Computed values

When PtMgSe2 (Immm, #71) is calculated with r2SCAN+rVV10, the spectral reflectance R(λ) at 450 nm is 40 %, the spectral reflectance R(λ) at 550 nm is 39 %, the spectral reflectance R(λ) at 633 nm is 33 % and the spectral reflectance R(λ) at 650 nm is 33 %.
When Al3IrLa3Ge2 (P-62m, #189) is calculated with DFT (r2SCAN), the 5d-projected electron count per La site in the occupied bands is 2.2, the La 5d-band center vs. EF (occupied states) is -2.56 eV, the 4f-projected electron count per La site in the occupied bands is 0.2, the La 4f-band center vs. EF (occupied states) is -1.95 eV, the 5d-projected electron count per Ir site in the occupied bands is 8.0 and the Ir 5d-band center vs. EF (occupied states) is -2.98 eV.
When C11H10O2 (P-1, #2) is calculated with r2SCAN+rVV10, the volume per atom is 8.8 Å³/atom. In the lab, it shows a volume of 9.74 Å³/atom (150 K, diffraction).
We ran r2SCAN+rVV10 on GaAcBaS4 (P21/m, #11) and found that its volume per atom is 26.5 Å³/atom.
We ran hybrid DFT (HSE06) on Mo2SmTlO8 (P4/nnc, #126) (remark: 4f levels left out) and found that its theoretical min. direct gap is 4.58 eV, its theoretical energy gap including spin-orbit interaction is 4.51 eV and its theoretical smallest same-k valence-to-conduction gap with SOC is 4.53 eV.
When ScFe4Al8 (I4/mmm) is calculated with DFT (r2SCAN), the product of resistivity and electron mean free path along the least favourable axis is 26.6 ×10⁻¹⁶ Ω m² and the transport spin polarization Pt is 13 %.
When MnPbSrCl6 (P-31c, #163) is calculated with r2SCAN+U+rVV10, the energy separation to the next valence band of the same spin is 0.23 eV.
We ran DFT (r2SCAN) on In2Pd8Mg (C2/m, #12) and found that its mean Bader effective charge QB of Mg is 1.61 e, its mean Bader effective charge QB of Pd is -0.39 e and its mean Bader effective charge QB of In is 0.77 e.
We ran DFT (r2SCAN) on Dy2B4O9 (P-1) and found that its bulk elastic modulus is 168 GPa.
When Ga4CuPt2Ba (R-3m, #166) is calculated with DFT (r2SCAN), the dNN(Cu–Ga) is 2.57 Å, the dNN(Pt–Ga) is 2.58 Å and the dNN(Ba–Ga) is 3.35 Å.
When FeK2GeTe4 (I-42m, #121) is calculated with r2SCAN+rVV10, the EFG Vzz (K) is 1.81 ×10²¹ V/m², the electric field gradient asymmetry η at the potassium nucleus is 0.07, the K quadrupolar coupling constant CQ (absolute value) is 2.64 MHz, the highest pure quadrupole resonance frequency of potassium is 1.32 MHz, the EFG Vzz (Fe) is 12.5 ×10²¹ V/m² and the electric field gradient asymmetry η at the iron nucleus is 0.62.
When Mn4TaHf (P-3m1, #164) is calculated with DFT (r2SCAN), the Hf-projected spin moment magnitude from a calculation with spin-orbit coupling is 0.16 μB.
We ran DFT (r2SCAN) on SmNiGa2 (Cmmm) and found that its bulk elastic modulus is 101 GPa.
We ran DFT (r2SCAN) on CeBC (P212121) and found that its volume per atom is 14.3 Å³/atom.
When Rb2As3 (Fmmm, #69) is calculated with DFT (r2SCAN), the r2SCAN gap without SOC is 0.66 eV.
We ran r2SCAN+rVV10 on BiCdBr (Cm) and found that its energy above the convex hull is 68 meV/atom, its E_coh per atom is 2.24 eV per atom, its calculated density is 6.80 g/cm³ and its ΔEf with SOC is -0.437 eV per atom.